Simulation summary

## bcc Fe in Im-3m
PBE results
rigidity modulus μ of the isotropic aggregate: 86.9 GPa
E_iso: 227 GPa
orientation-averaged Poisson's ratio: 0.307
single-crystal elastic constant C11: 284 GPa
single-crystal elastic constant C12: 153 GPa
single-crystal elastic constant C13: 153 GPa
measured: shear modulus = 81 GPa (industrial pure iron), Young's modulus = 211.4 GPa (bcc), Poisson's ratio = 0.29 (Armco iron), C11 = 228 GPa (single crystal, 298 K, adiabatic), C12 = 141 GPa (α, single crystal)

## orthorhombic CaBr2
PBEsol results
formation energy from the elements: -2.03 eV/atom
measured: formation enthalpy = -682.8 kJ/mol, or -2.359 eV/atom

## NbGdBa2O6 in I4/m, on the r2SCAN+D3 structure
HSE06 results
remark: on the structure from r²SCAN+D3
ion-clamped dielectric constant: 4.28

## Cu2Y in Imma
PBEsol results
volume per atom: 17.1 Å3/atom
measured: volume = 18.07 Å³/atom (diffraction)

## RbScSe2O6 in P63mc
r²SCAN results
formation energy from the elements: -1.90 eV/atom

## Rb2Zn3Se4O12 in P21/c
rVV10 results
volume per atom: 17.5 Å3/atom
measured: volume = 17.32 Å³/atom (293 K, diffraction)

## α-SnO in P4/nmm
r²SCAN+D3 results
lattice parameter a: 3.795 Å
c-axis lattice parameter: 4.787 Å
measured: a = 3.799, c = 4.841 Å (tetragonal, PbO type, X-ray powder diffraction)

## Hg6Cs2S7 in P42nm
HSE06+D3 results
formation energy from the elements: -0.56 eV/atom

## Ta in Im-3m
revPBE+D3 results
longitudinal wave velocity vl: 4.26 km/s
shear sound velocity: 2.10 km/s
Debye temperature TD: 269 K
measured: longitudinal speed of sound = 4.1 km/s (polycrystal, 293 K), transverse speed of sound = 2.066 km/s (cubic, 0 K), Debye temperature = 245 K (bcc, 298 K)

## HgSb4S8 in C2/c
vdW-DF2 results
lattice parameter a: 22.661 Å
unit-cell parameter b: 4.329 Å
c-axis lattice parameter: 31.669 Å
β angle: 104.81 degrees

## rock-salt MgS
r²SCAN0 results
lattice parameter a: 5.189 Å
measured: a = 5.2 Å (298 K, X-ray powder diffraction)

## Mo3Sb7 in Im-3m
LAK results
spin moment of molybdenum: 0.50 μB

## HgCs2Se2 in Pbam
r²SCAN+rVV10, corrected for spin-orbit coupling results
formation energy from the elements: -1.06 eV/atom

## W2YbLiO8 in P2/c
r²SCANh results
calculated energy gap: 3.18 eV

## rock-salt MnO in Fm-3m
r²SCAN0 results
Γ-point TO mode frequency: 274 1/cm
measured: zone-centre TO phonon = 270 cm⁻¹ (reflectance)

## akimotoite (MgSiO3) in R-3
BEEF-vdW results
compression modulus: 188 GPa
measured: bulk modulus = 210 GPa (ilmenite, 298 K, adiabatic)

## V6BaO11 in P63/mmc
HSE06+D3 results
lattice parameter a: 5.789 Å
c-axis lattice parameter: 13.151 Å

## PdK2Se10 in Pbam
r²SCAN+D3 results
formation energy from the elements: -0.45 eV/atom

## SnCoCu2S4 in I-42m, on the r2SCAN structure
G₀W₀@r²SCAN+U with spin-orbit coupling results
calculated energy gap: 1.06 eV

## trigonal Mg3Sb2
r²SCAN+D3 results
lattice parameter a: 4.536 Å
c-axis lattice parameter: 7.184 Å
measured: a = 4.564, c = 7.231 Å (polycrystal, powder X-ray diffraction)

## C14 TiCr2 in P63/mmc
vdW-DF2 results
magnetic moment: 0.00 μB per atom

## α-SnS in Pnma
HSE06 results
calculated minimum direct band gap: 1.69 eV
measured: smallest direct gap = 1.39 eV (alpha-SnS, orthorhombic Pnma, single crystal, 27 K, spectroscopic ellipsometry)

## chalcopyrite FeAgSe2
r²SCAN results
formation energy from the elements: -0.32 eV/atom

## fluorite-type SrCl2 in Fm-3m, on the r2SCAN+rVV10 structure
r²SCAN+rVV10 with independent particles and HSE06's gap, where absorption reaches 1 per μm results
remark: by direct transitions alone, 0.50 eV above the indirect gap
calculated opt. band gap: 7.17 eV
measured: band gap = 7.5 eV (Cl K and L2)